Calculated properties

Within DFT-PBEsol, Hf3W (space group Immm) is found to have a calculated energy band gap of 0.0 eV.
RbKZnSe (space group F-43m) was studied in AM05+U, where its calculated energy band gap equals 1.8 eV.
Within WC, Ge2SbTe2Se (space group Pm) is found to have a calculated energy band gap of 0.0 eV.
Within HSEsol, trigonal MgCd3SeTe3 (space group P3m1) (-2.4% biaxial strain in the (0001) plane) is found to have a calculated energy band gap of 1.2 eV.
Within TPSS, CdHgSSe (space group Ima2) (remark: doubtful: the gap is so narrow that the bands may be crossed or inverted) is found to have a calculated energy band gap of 0.1 eV.
tetragonal CO2 (carbon dioxide) (space group P42/mnm) (at 2 GPa) was studied in DFT-HSE06, where its calculated energy band gap equals 8.5 eV.
orthorhombic HfZr2Pt4Ge4 (space group Immm) (at 2 GPa) was studied in DFT-r2SCAN, where its calculated energy band gap equals 0.0 eV.
monoclinic CoPdNi2Si4 (space group Pm) (-3% biaxial strain in the (001) plane) was studied in DFT-HSE06, where its calculated energy band gap equals 0.0 eV.
Ti5NbNi6 (space group Immm) was studied in r²SCAN+rVV10, where its calculated energy band gap equals 0.0 eV.
Within r²SCANh, cubic NaAg2AlF6 (space group Fm-3m) is found to have a calculated energy band gap of 3.8 eV.
trigonal Mg4Nb2O9 (space group P321) (P321 order with 50% unlike pairs) was studied in DFT-r2SCAN, where its calculated energy band gap equals 0.4 eV.
BaIn2O4 (space group R-3m) was studied in DFT (LDA), where its calculated energy band gap equals 1.0 eV. Experiment gives BaIn2O4 (monoclinic, P21/c) a band gap of 2.8 eV (powder, diffuse reflectance).
Within DFT-HSE06, Ag2FeSnS4 (space group Fmm2) is found to have a calculated energy band gap of 1.5 eV.
tetragonal VN (vanadium mononitride) (space group I41md) was studied in DFT-HSE06, where its calculated energy band gap equals 0.4 eV. Experimentally, VN (NaCl type, Fm-3m) has a band gap of 0 eV (a metal, no gap).
Within HSEsol, rhombohedral Li2PbF6 (lithium hexafluoroplumbate(IV)) (space group R3) is found to have a calculated energy band gap of 5.7 eV.
tetragonal CaF2 (calcium difluoride) (space group P42/mnm) was studied in DFT-HSE06, where its calculated energy band gap equals 8.9 eV. Experimentally, CaF2 (Fm-3m) has a band gap of 12.2 eV.